{"formula": "C4H4As8", "sg": "No. 14", "xc": "HSE12", "calculated Eg (direct) [eV]": 1.294}
{"formula": "ScInAl2N4", "sg": "P4/mmm", "xc": "DFT (PBEsol)", "Voigt–Reuss–Hill shear modulus [GPa]": 151.0, "E_VRH [GPa]": 368.4, "elastic stiffness c11 [GPa]": 363.7, "elastic stiffness c12 [GPa]": 145.1, "elastic stiffness c13 [GPa]": 145.0}
{"formula": "barium strontium rhodium germanide (BaSrRhGe)", "sg": "No. 160", "case": "(0001)-plane biaxial strain: -3%, cell clamped out of plane", "xc": "optB88-vdW", "electronic density of states near the Fermi level (within about 0.2 eV) [states/eV per atom]": 0.986}
{"formula": "TlSe-type InGaSe2", "sg": "I4/mcm", "case": "+1.6% uniaxial strain along [110]", "xc": "PET-OMAD-S (machine-learned potential)", "volume [A^3/atom]": 25}
{"formula": "Ag3LaGa2O6", "sg": "C2/m", "case": "+2% uniaxial strain along [100]", "xc": "hybrid DFT (HSE06)", "average electron effective mass [m_0]": 0.40}
{"formula": "AgC2N3", "sg": "Pnma", "xc": "DFT (PBEsol)", "calculated Eg (direct) [eV]": 3.486}
{"formula": "SrAuAg", "sg": "C2/m", "xc": "OFR2", "electronic density of states near the Fermi level (within about 0.2 eV) [states/eV per atom]": 0.322}
{"formula": "C34H24S2", "sg": "C2/c", "xc": "r²SCAN+D3(BJ)", "Voigt–Reuss–Hill shear modulus [GPa]": 4.77, "E_VRH [GPa]": 12.79, "polycrystalline Poisson's ratio ν (Hill average)": 0.340}
{"formula": "intermetallic ZrFe2In", "sg": "No. 123", "xc": "MACE-MPA-0 (machine-learned potential)", "B0 [GPa]": 116}
{"formula": "Hf3Si5C8", "sg": "No. 156", "xc": "DFT (r2SCAN)", "mass density [g/cm3]": 6.479, "mean NN distance [Å]": 1.938, "unit cell dimension a [Å]": 3.244, "cell parameter along the c axis [Å]": 21.71, "⟨dNN⟩ (Hf site, 4-fold coordination) [Å]": 2.113}
{"formula": "intermetallic Ru2NiAl3", "sg": "No. 123", "case": "+0.8% [001] uniaxial strain", "xc": "DFT (PBEsol)", "calculated energy gap [eV]": 0.0}
{"formula": "wurtzite cadmium sulfide", "case": "+3% shear deformation between [0001] and [11-20]", "xc": "DFT (r2SCAN)", "energy difference ΔE with respect to the unstrained lattice [meV/atom]": 1.047, "stress in shear [GPa]": 0.438}
{"formula": "vanadium molybdenum oxide (V2MoO8)", "sg": "No. 35", "case": "-1.5% [100] uniaxial strain", "xc": "DFT (r2SCAN)", "volume [A^3/atom]": 13, "observed": "unstrained V2MoO8 (Cmm2): volume = 13.18 Å³/atom (diffraction)"}
{"formula": "MnGeSe4", "sg": "No. 10", "case": "opposite spins on successive (001) layers", "xc": "rev-vdW-DF2", "mass density [g/cm3]": 5.673, "mean NN distance [Å]": 2.476}
{"formula": "Ba2AlSnAs", "sg": "P21/m", "xc": "ωB97X", "calculated energy gap [eV]": 4.4}
{"formula": "ordered Mg0.5Zn0.5S", "sg": "No. 115", "case": "+1.5% (001) biaxial strain", "xc": "DFT (PBEsol)", "static relative permittivity": 8}
{"formula": "intermetallic Ru3Pt2PdNi6", "sg": "No. 25", "xc": "hybrid DFT (HSE06)", "remark": "doubtful: it includes the strain energy of another functional's geometry", "ΔEf [eV/atom]": 0.3}
{"formula": "scandium dioxide", "sg": "No. 12", "xc": "BLYP", "remark": "doubtful", "harmonic mean of the directional hole effective masses [m_0]": 2.422}
{"formula": "indium nickel antimonide (InNiSb)", "sg": "No. 216", "xc": "DFT (r2SCAN)", "unit cell dimension a [Å]": 6.223, "mass density [g/cm3]": 8.136, "mean NN distance [Å]": 2.695}
{"formula": "zinc sulfide", "sg": "No. 186", "xc": "DFT (r2SCAN)", "volume [A^3/atom]": 20, "observed": "volume = 19.78 Å³/atom (16-layer polytype, diffraction)"}
{"formula": "A15 niobium", "xc": "DFT (PBEsol)", "electronic density of states near the Fermi level (within about 0.2 eV) [states/eV per atom]": 1.427}
{"formula": "Nb5V2", "sg": "I4/mmm", "case": "-3.6% biaxial strain in the (001) plane", "xc": "DFT (r2SCAN)", "remark": "doubtful: the average over energy may be far from the value at the Fermi level itself, and can even change the other way", "electronic density of states near the Fermi level (within about 0.2 eV) [states/eV per atom]": 1.418}
{"formula": "SnGePb4", "sg": "Cm", "case": "at 2 GPa", "xc": "hybrid DFT (HSE06)", "calculated energy gap [eV]": 0.0}
{"formula": "AlGa5P2As4", "sg": "No. 25", "xc": "SCAN", "ΔEf [eV/atom]": -0.4}
{"formula": "NbIr2Co", "sg": "Cmcm", "xc": "HSEsol", "calculated energy gap [eV]": 0.0}
{"formula": "calcium silver gold oxide (Ca4AgAuO6)", "sg": "No. 63", "case": "20 GPa", "xc": "DFT (r2SCAN)", "remark": "doubtful", "harmonic mean of the directional hole effective masses [m_0]": 0.741}
{"formula": "intermetallic Zr3Ni2Cu", "sg": "No. 65", "xc": "SevenNet-l3i5 (machine-learned potential)", "ΔEf [eV/atom]": -0.3}
{"formula": "indium fluoride (In2F3)", "sg": "No. 12", "xc": "DD-r²SCANH", "calculated Eg (direct) [eV]": 3.556}
{"formula": "Sn3ZrS7Te", "sg": "No. 156", "xc": "rev-vdW-DF2", "electronic density of states near the Fermi level (within about 0.4 eV) [states/eV per atom]": 0.216}
{"formula": "Cd2HgSeTe2", "sg": "Imm2", "case": "on the lattice of Pb2HgSeTe2", "xc": "vdW-DF-cx", "remark": "doubtful: a control may not isolate what it is meant to, or may not be quite as described", "electronic density of states near the Fermi level (within about 0.2 eV) [states/eV per atom]": 0.548}
{"formula": "bismuth niobium telluride (BiNb2Te3)", "sg": "No. 164", "xc": "SCAN+rVV10", "volume [A^3/atom]": 25}
{"formula": "sodium oxide", "sg": "No. 62", "xc": "LAK", "remark": "doubtful: it includes the strain energy of another functional's geometry", "ΔEf [eV/atom]": -1.4, "observed": "Na2O (Fm-3m): formation enthalpy = -414.22 kJ/mol (298.15 K)"}